Simulation summary

Calculations on Sn4As3 (space group R-3m, #166) with r2SCAN+D3 (remark: without LO-TO splitting) yield a highest-frequency Γ mode without LO–TO splitting of 173 cm^-1. In the lab, Sn4As3 (R3m) shows a highest zone-centre phonon of 178 cm⁻¹ (single crystal, polarized Raman).